compound, space group, system, functional, remark, result, observed
Co2Sn3, P-4c2, -, r²SCAN, doubtful: it includes the strain energy of another functional's geometry, enthalpy of formation 0.17 eV atom⁻¹, -
BaAl2Ti2O8, P-3, -, PBEsol, -, elastic stiffness coefficient c13 53.48 GPa; elastic stiffness coefficient c33 100.7 GPa; elastic stiffness coefficient c44 23.89 GPa; VRH Poisson's ratio 0.339; aggregate compressional wave velocity VP 5.911 km s⁻¹; polycrystalline shear wave velocity 2.919 km s⁻¹, -
Sr4Ni3P, Pmm2, -, r2SCAN+rVV10, -, V/N 25.3 Å³ per atom, -
MoCo5, Cmmm, +1.5% biaxial strain in the (100) plane, MACE-MPA-0 (machine-learned potential), -, E(ε) − E(0) 4.638 meV/atom; average of the two in-plane principal stresses (tension taken as positive) 4.146 GPa, -
alpha-cristobalite germanium dioxide, -, -, HSE06, -, unit cell dimension a 5.097 Å; unit cell dimension c 7.215 Å; density ρ 3.708 g/cm^3; mean NN distance 1.736 Å; minimum first-shell coordination distance d_min of Ge 1.736 Å; largest Ge–ligand distance in the first coordination shell 1.738 Å, "a = 4.99, c = 7.06 Å (α-cristobalite type); GeO2 (phase not stated): density 4.25 g/cm³"
Fe5Co6Pb, Immm, -, PBEsol, -, enthalpy of formation 0.13 eV atom⁻¹, -
ZrP2O6H2, P-3m1, on the lattice of ZrP2O6F2, rev-vdW-DF2, -, Hill shear modulus 18.62 GPa; VRH Young's modulus 45.11 GPa; elastic stiffness coefficient c11 145.5 GPa; elastic stiffness coefficient c12 48.08 GPa; elastic stiffness coefficient c13 5.05 GPa, -
C6H6N2O2Te, P-1, at 1.5 GPa, r2SCAN+D3(BJ), -, largest C–ligand distance in the first coordination shell 1.459 Å; volume strain εV -9.343 %, -
Cs2Lu2Bi2S, I4/mmm, +2.4% uniaxial strain along [100], BLYP, -, D(E) averaged from about 0.2 eV below to about 0.2 eV above EF 0.284 states/eV per atom, -
Y3MnAl3Si2, P-62m, -, MACE-MPA-0 (machine-learned potential), -, V/N 19.2 Å³ per atom, -
Fe3Ni4Si, I4/mmm, -, PBEsol, -, V/N 10.7 Å³ per atom, -
TiMn2Te6, P-3m1, -, LDA, -, "D(E) averaged from about 0.2 eV below to about 0.2 eV above EF 0.711 states/eV per atom; spin polarisation near the Fermi level -29.77 %; max. atomic spin moment ms 2.661 Bohr magnetons; E_MAE (easy axis > 0) 0.375 meV/atom; MCA energy density (+ easy axis, − easy plane) 2.360 MJ/m³; μ_orb of the most magnetic element 0.068 Bohr magnetons", -
Ba2PbS3, P-3m1, -, TASK, doubtful, harmonic mean of the directional hole effective masses 1.049 m_0, -
NiRuCu3, Imm2, -, HSE06, -, D(E) averaged from about 0.2 eV below to about 0.2 eV above EF 0.509 states/eV per atom, -
ordered Mo0.25W0.75Te2, Cc, -, optB88-vdW, doubtful: it includes the strain energy of another functional's geometry, configurational energy (Pm ordering taken as zero) -1.046 meV/atom, -
aluminum diboride, P6/mmm, +3% uniaxial strain along [11-20], HSE06, -, V/N 8.7 Å³ per atom, -
Ca2Cr2N3, C2/m, -, LDA, -, D(E) averaged from about 0.2 eV below to about 0.2 eV above EF 0.571 states/eV per atom, -
In2MnHf2S6, C2/m, -, HLE16, -, net spin moment 0.45 μB per atom, -
ZnHg4SeTe4, Imm2, -, PET-OMAD-S (machine-learned potential), -, enthalpy of formation -0.19 eV atom⁻¹, -
SrMoO4, I41/amd, -, LAK, -, enthalpy of formation -2.86 eV atom⁻¹, SrMoO4 (I41/a): formation enthalpy -2.667 eV/atom
KBa2BiO5, Immm, -1% biaxial strain in the (010) plane, LAK, doubtful, harmonic mean of the directional hole effective masses 1.900 m_0, -
As2SeOBr2, Pm, -, TASK, -, calculated band gap 1.99 eV, -
perovskite MgGeO3, Pnma, -, r2SCAN+D3(BJ), -, calculated smallest direct gap 3.991 eV, "MgGeO3 (Pbca): optical gap 5.68 eV (polycrystal, 295 K, diffuse reflectance)"
InPSTe2, Imm2, -, PBEsol, doubtful, D(E) averaged from about 0.2 eV below to about 0.2 eV above EF 0.423 states/eV per atom, -